Simulation summary

PBE+U predicts that SrCoCrF7 (space group C2, no. 5) has a volume of 13 Å³/atom.
rev-vdW-DF2 predicts that W2Ti2STe7 (space group Cm, no. 8) has a mean distance from the Ti site to its 6 nearest neighbours of 2.743 Å.
PET-OMAD-S (machine-learned potential) predicts that Si2GeSn (space group P3m1) (-2.25% uniaxial strain along [1-100]) has a volume of 24 Å³/atom.
LAK gives bcc In a volume of 29 Å³/atom. In the lab, In (I4/mmm) shows a volume of 25.49 Å³/atom (diffraction).
GGA-PBEsol predicts that orthorhombic LiMgN ((100)-plane biaxial strain: -1.5%) has a lowest optical phonon at the zone centre (negative if imaginary) of 168.4 cm⁻¹ and a mean electronic relative permittivity of 5.032.
PET-OMAD-S (machine-learned potential) predicts that FeSi-type CrSi ((001)-plane biaxial strain: +3%) has an energy relative to the unstrained cell of 21.27 meV/atom and a mean in-plane stress, positive in tension of 9.349 GPa.
GGA-PBEsol gives a 2D sheet of MoSe2 (+3% in-plane biaxial strain) a lowest optical phonon at the zone centre (negative if imaginary) of 163.7 cm⁻¹.
CHGNet 0.3.0 (machine-learned potential) gives cubic CsGeBr3 (space group Pm-3m) a bulk modulus of 21 GPa.